Calculated properties

HSE06 predicts that B2 TiCo (space group Pm-3m) (+2.25% shear strain between [001] and [110]) has a magnetic moment of 0.46 μB per atom.
PBEsol gives AlNiZnHf (space group P6_3mc, #186) a C33 of 260.6 GPa, a C44 of 76.16 GPa, a Poisson's ratio (Hill) of 0.274, a speed of sound (longitudinal, polycrystalline) of 5.171 km s⁻¹, a polycrystalline transverse sound velocity of 2.885 km s⁻¹ and a Debye temperature derived from elastic moduli of 388.3 K.
LDA gives Ga4AlNAs4 (space group R3m) a mean density of states in a window of roughly ±0.2 eV centred on EF of 0.070 states/eV per atom.
BLYP predicts that Zn2RhY3 (space group P4/mmm, #123) has an atomic volume of 22.6 Å3/atom.
r2SCAN predicts that AlGa2Sb2As (space group Imm2, #44) has an atomic volume of 26.8 Å3/atom.
r²SCAN+D3(BJ)-ATM gives RhTa2Zr2 (space group I4/mmm, #139) a heat of formation of -0.34 eV/atom.
GFN1-xTB (tight binding) gives InGa4As4Sb (space group R3m) an atomic volume of 25.2 Å3/atom.
r²SCAN+D3(BJ) predicts that InPS4 (space group I222, #23) has an atomic volume of 25.4 Å3/atom. In the lab, InPS4 (I-4) shows a volume of 23.87 Å³/atom (diffraction).
SevenNet-0 (machine-learned potential) predicts that GaSr2O4 (space group I4/mmm, #139) has a C44 of 41.47 GPa, a Poisson's ratio (Hill) of 0.329, a speed of sound (longitudinal, polycrystalline) of 5.641 km s⁻¹, a polycrystalline transverse sound velocity of 2.845 km s⁻¹ and a Debye temperature derived from elastic moduli of 393.7 K.
BEEF-vdW predicts that CuMoFr2I6 (space group Fm-3m, #225) (at 1.5 GPa) (remark: not the ground state) has a maximum local spin moment of 2.511 μB.
r2SCAN predicts that Zn4AsPN6 (space group Cm, #8) (+1% biaxial strain in the (010) plane) has a low-frequency dielectric constant of 10.9.
r2SCAN predicts that SnCuHf (space group P6_3mc, #186) (+2% uniaxial strain along [1-100], other dimensions held) has a lowest zone-center optical phonon frequency (negative if imaginary) of 93.57 cm^-1.
r2SCAN gives PdAl (space group P213) (+0.75% shear strain between [110] and [001]) an avg. NN distance rNN of 2.555 Å, a smallest first-neighbour distance of palladium of 2.549 Å and a maximum distance from Pd to its first-shell neighbors of 3.007 Å.
PET-MAD-S 1.6 (machine-learned potential) gives ScY2CdC (space group P4/mmm, #123) a shear modulus (VRH average) of 57.89 GPa, a VRH-averaged elastic modulus E of 140.1 GPa, a C11 of 156.4 GPa, a C12 of 12.32 GPa, a C13 of 54.71 GPa and a C33 of 184.7 GPa.
r2SCAN gives PdBe2O4 (space group Cmmm, #65) a lowest zone-center optical phonon frequency (negative if imaginary) of -408.4 cm^-1, an average high-frequency dielectric constant of 5.448 and a long-wavelength refractive index n∞ averaged over polarisation directions of 2.334.
PET-OMat-S (machine-learned potential) gives AlAuSr2 (space group R3m, #160) a shear modulus (VRH average) of 8.83 GPa, a VRH-averaged elastic modulus E of 22.99 GPa, a C11 of 44.50 GPa, a C12 of 21.42 GPa, a C13 of 10.77 GPa and a C33 of 19.34 GPa.
r2SCAN gives Sn3Ge5 (space group P-4m2, #115) (-0.75% biaxial strain in the (110) plane) an atomic volume of 27.0 Å3/atom.
TM gives W2VNb3 (space group P3m1, #156) a mean density of states in a window of roughly ±0.4 eV centred on EF of 1.029 states/eV per atom and an energy of mixing ΔE_mix (reference states: V2W and Nb2W, both in space group P-3m1) of 27.17 meV/atom.
MACE-MPA-0 (machine-learned potential) gives TlCs4Br5 (space group I4, #79) an atomic volume of 47.9 Å3/atom.
r²SCAN-L predicts that GaAlCu2Te4 (space group I-4, #82) has an atomic volume of 27.5 Å3/atom.
HSE06 predicts that CaMg2Ag2 (space group I4/mmm) has an atomic volume of 23.9 Å3/atom.
TASK gives AuCsO2 (space group C2/m, #12) a strong-absorption edge at α = 10 × 10⁴ cm⁻¹ of 3.617 eV, a R(589 nm) of 12.64 %, a n(589 nm) of 2.103, an Im(ñ) at 589 nm of 0.022, a n(193 nm) of 1.695 and an Im(ñ) at 193 nm of 0.217.
PET-MAD-S 1.6+D3(BJ) (machine-learned potential) gives In2AsPSe8 (space group P1) a bulk modulus B of 17 GPa.
r2SCAN gives VInSbF6 (space group P3) a maximum local spin moment of 2.374 μB.